Computed values

Q: What does GGA-PBEsol give for tetragonal H4 I1 In1 Na2 O4 (P4/nmm)?
A: The volume is 14.3 Å³ per atom.

Task: estimate the EAM (force field) result for monoclinic Fe-Pt-Ni compound Fe2Pt3Ni2 (Cm).
Answer: bulk modulus B 185 GPa

Q: What does rev-vdW-DF2 give for rhombohedral ZrTiSnS6 (zirconium titanium tin sulfide) (R3) (biaxially strained by -1% in the (0001) plane)?
A: The ΔE vs. the undeformed cell is 2.256 meV atom⁻¹ and the average of the two in-plane principal stresses (tension taken as positive) is -1.557 GPa.

Task: estimate the HSE result for trigonal Pb3 S2 Se4 Zn3 (P-3m1) (remark: doubtful: so small a gap may close between the k-points).
Answer: theoretical band gap 0.04 eV

Task: estimate the GGA-PBEsol result for V3MoC4 (P4/mmm).
Answer: volume 9.1 Å³ per atom

Task: estimate the MS-PBEl result for monoclinic MgAl2Nb6C3 (magnesium aluminum niobium carbide) (Cc).
Answer: electronic DOS in a window of about ±0.4 eV centered on the Fermi energy 0.373 states/eV per atom

Q: What does r²SCAN give for tetragonal Ni2Si3 (nickel silicide) (P-4c2)?
A: The volume is 12.5 Å³ per atom.

Q: What does optB88-vdW give for tetragonal AuCu2GaS4 (gold copper gallium sulfide) (I-42m) (biaxially strained by +2% in the (001) plane)?
A: The theoretical band gap is 0.00 eV.

Q: What does GGA-PBEsol give for hexagonal VMnGaC (vanadium manganese gallium carbide) (P63mc)?
A: The net spin moment is 0.44 μB/atom.

Q: What does HSE12 give for monoclinic O3 Pd1 Te1 (P21/m) (biaxially strained by +1% in the (001) plane)?
A: The E_onset (α = 10 μm⁻¹) is 3.864 eV, the optical reflectance for 589 nm light is 15.14 %, the index of refraction n for 589 nm light is 2.274, the extinction coefficient k at 589 nm is 0.000, the index of refraction n for 193 nm light is 2.608 and the extinction coefficient k at 193 nm is 1.547.

Q: What does r²SCAN give for orthorhombic ScHfAu4Si2 (scandium hafnium gold silicide) (Amm2) (biaxially strained by -2.4% in the (001) plane)?
A: The cell length a is 6.817 Å, the b is 3.930 Å, the unit-cell edge length c is 10.18 Å, the density ρ is 13.00 g/cm³, the nearest-neighbor distance averaged over all atoms is 2.605 Å and the min. Si–1NN distance is 2.511 Å.

Q: What does HSE give for rhombohedral Ag-Co-Sn compound Ag5CoSn2 (R3m) (remark: doubtful)?
A: The volume is 18.6 Å³ per atom.

Task: estimate the PET-OMAD-S (machine-learned potential) result for orthorhombic Ge4 S1 Se1 Te2 (Cmmm).
Answer: volume 23.2 Å³ per atom

Q: What does r2SCAN+D3(BJ) give for CO2 (P42/mnm)?
A: The GH is 5.21 GPa, the Hill-averaged Young's modulus is 13.43 GPa, the elastic stiffness coefficient c11 is 11.55 GPa, the elastic stiffness coefficient c12 is 8.82 GPa and the elastic stiffness coefficient c13 is 9.74 GPa.
In the lab, CO2 (solid, Pa-3) shows a Young's modulus of 13.12 GPa (80 K).

Task: estimate the r²SCAN result for monoclinic Fe-Pd-Pt compound Fe2PdPt6 (C2/m).
Answer: volume 14.7 Å³ per atom

Task: estimate the GGA-PBEsol result for hexagonal Fe-In-Sn compound Fe3InSn2 (P6/mmm) (remark: not the ground state).
Answer: net spin moment 0.86 μB/atom

Task: estimate the DFT-LDA result for orthorhombic silver aluminum telluride (AgAlTe2) (Amm2).
Answer: electronic DOS in a window of about ±0.4 eV centered on the Fermi energy 0.188 states/eV per atom

Q: What does GGA-PBEsol give for tetragonal Na-Zn-Bi compound NaZnBi (P4/nmm)?
A: The volume is 25.4 Å³ per atom.

Q: What does r²SCAN give for Ni4RhAl5 (P4/mmm)?
A: The electronic DOS in a window of about ±0.2 eV centered on the Fermi energy is 0.371 states/eV per atom.

Q: What does PBEsol+U give for tetragonal Ag2Cu2O3 (silver copper oxide) (I41/amd) (remark: doubtful)?
A: The net spin moment is 0.29 μB/atom.

Q: What does GGA-PBEsol give for trigonal Fe-Co-Ga compound Fe3Co4Ga2 (P-3m1)?
A: The volume is 11.2 Å³ per atom.

Task: estimate the MS0 result for HfNbF6 (Fm-3m) (remark: doubtful: a missing or small moment may come from starting with too little spin, or none).
Answer: theoretical band gap 0.00 eV

Task: estimate the HSE result for rhombohedral Ca2MgRhO6 (calcium magnesium rhodium oxide) (R-3) (remark: not the ground state).
Answer: largest atomic spin magnetic moment 0.561 μ_B

Q: What does r²SCAN give for trigonal BaRuPtO6 (barium ruthenium platinum oxide) (P-31c)?
A: The formation energy is -1.44 eV/atom.

Q: What does SevenNet-l3i5 (machine-learned potential) give for tetragonal Ta-Nb-Sn compound TaNbSn4 (I422) (biaxially strained by +1.5% in the (110) plane)?
A: The volume is 23.1 Å³ per atom.

Q: What does optPBE-vdW give for orthorhombic Ge1 Pd1 S1 (Pca21)?
A: The optical reflectance for 589 nm light is 56.15 %, the index of refraction n for 589 nm light is 4.400, the extinction coefficient k at 589 nm is 3.313, the index of refraction n for 193 nm light is 1.376 and the extinction coefficient k at 193 nm is 1.563.

Task: estimate the PET-OMat-S (machine-learned potential) result for tetragonal W-Mo compound WMo6 (I4/mmm).
Answer: frequency of the lowest Γ-point optical mode (negative values denote imaginary frequencies) 83.13 cm-1

Task: estimate the r²SCAN result for tetragonal magnesium zirconate (MgZrO3) (P4mm).
Answer: volume 14.1 Å³ per atom

Task: estimate the r²SCAN result for FeAu4Cu3 (Pmmm).
Answer: density ρ 14.56 g/cm³, nearest-neighbor distance averaged over all atoms 2.681 Å, cell length a 2.781 Å, b 4.606 Å, unit-cell edge length c 9.205 Å and average of the 12 shortest interatomic distances from the Fe site 2.807 Å

Task: estimate the r²SCAN result for orthorhombic CZTS (Cu2ZnSnS4) (Ama2).
Answer: formation energy -0.58 eV/atom
In the lab, Cu2ZnSnS4 (I-4) shows a formation enthalpy of -467.6 kJ/mol.

Task: estimate the r²SCAN result for monoclinic Ge2 Mo1 Nb2 Si4 (C2) (pressure: 6 GPa).
Answer: electronic DOS in a window of about ±0.2 eV centered on the Fermi energy 0.310 states/eV per atom

Q: What does PET-OMAD-S (machine-learned potential) give for hexagonal In-Bi compound InBi2 (P6/mmm)?
A: The volume is 29.9 Å³ per atom.